{"formula": "Sc3InAlN5", "sg": "Cm", "xc": "PBEsol", "calculated electronic band gap [eV]": 0.87}
{"formula": "Bi5SbTe9", "case": "2D slab", "xc": "HSEsol", "calculated electronic band gap [eV]": 1.23}
{"formula": "Ga2AlN3", "sg": "Cmc21", "case": "under biaxial strain of -0.8% in the (001) plane", "expt.": "Ga2AlN3 (alloy, P63mc): band gap = 4.09 eV (film, photoluminescence peak)", "xc": "HSE06@PBE", "calculated electronic band gap [eV]": 4.03}
{"formula": "monoclinic Ag3VO4", "case": "under biaxial strain of +3% in the (001) plane", "xc": "PBE", "calculated electronic band gap [eV]": 0.94}
{"formula": "Pt3Ta2Se8", "sg": "Pbam", "case": "under biaxial strain of -2% in the (001) plane", "xc": "PBE0@PBE", "calculated electronic band gap [eV]": 1.86}
{"formula": "Sn2GeSi", "sg": "R3m", "case": "at 1 GPa", "xc": "PBEsol0", "calculated electronic band gap [eV]": 1.14}
{"formula": "GeMnO3", "sg": "R-3", "xc": "r2SCAN", "calculated electronic band gap [eV]": 0.65}
{"formula": "SnPtS4", "case": "2D slab", "xc": "optB88-vdW", "calculated electronic band gap [eV]": 1.27}
{"formula": "CoNi4Cu5", "sg": "P-6m2", "case": "under biaxial strain of +1.5% in the (0001) plane", "xc": "AM05", "calculated electronic band gap [eV]": 0.00}
{"formula": "zinc-blende ZnS", "sg": "F-43m", "case": "+0.8% biaxial strain in the (001) plane", "expt.": "unstrained ZnS (sphalerite, F-43m): band gap = 3.6 eV (at Γ)", "xc": "PBEsol0", "calculated electronic band gap [eV]": 3.69}
{"formula": "rhombohedral In2O3", "case": "under biaxial strain of +1% in the (0001) plane", "expt.": "unstrained In2O3 (corundum (α), R-3c): optical gap = 3.7 eV", "xc": "LAK", "calculated electronic band gap [eV]": 1.68}
{"formula": "HfO2", "sg": "P42/nmc", "expt.": "HfO2 (phase not stated): band gap = 5.68 eV", "xc": "r2SCAN", "calculated electronic band gap [eV]": 5.29}
{"formula": "Cd2SnGeO6", "sg": "R3", "case": "on the lattice of Zn2SnGeO6", "xc": "HSE06@PBE", "calculated electronic band gap [eV]": 3.35}
{"formula": "SnC", "sg": "P63mc", "case": "under uniaxial strain of +3% in the [1-100] direction, other dimensions fixed", "xc": "HSE03", "calculated electronic band gap [eV]": 1.33}
{"formula": "SbF5", "sg": "P63/mmc", "xc": "HSE06@PBE", "calculated electronic band gap [eV]": 6.60}
{"formula": "CoAuTl3", "sg": "P3m1", "xc": "LDA", "calculated electronic band gap [eV]": 0.00}
{"formula": "Rb2BrI", "sg": "P4/mmm", "xc": "PBE", "calculated electronic band gap [eV]": 3.26}
{"formula": "SnC7", "sg": "Pmm2", "case": "under an applied pressure of 2 GPa", "xc": "LDA", "calculated electronic band gap [eV]": 0.00}
{"formula": "CoNiSi2", "sg": "Pmn21", "case": "under biaxial strain of +3% in the (100) plane", "xc": "r2SCAN", "calculated electronic band gap [eV]": 0.00}
{"formula": "hexagonal MnNiGe", "case": "uniaxially strained by +3% along [1-100]", "xc": "PBEsol", "calculated electronic band gap [eV]": 0.00}
{"formula": "Cs3LuCl3Br3", "sg": "R3m", "case": "under an applied pressure of 1.5 GPa", "xc": "PBE0@PBE", "calculated electronic band gap [eV]": 6.53}
{"formula": "In2Ga2SSe3", "sg": "R3m", "case": "under biaxial strain of +0.8% in the (0001) plane", "xc": "revPBE+D3(BJ)", "calculated electronic band gap [eV]": 0.36}
{"formula": "TaHfSi2", "sg": "Pmmn", "xc": "PBE", "calculated electronic band gap [eV]": 0.00}
{"formula": "SnHfO4", "sg": "I41md", "xc": "HSE06@PBE", "calculated electronic band gap [eV]": 3.76}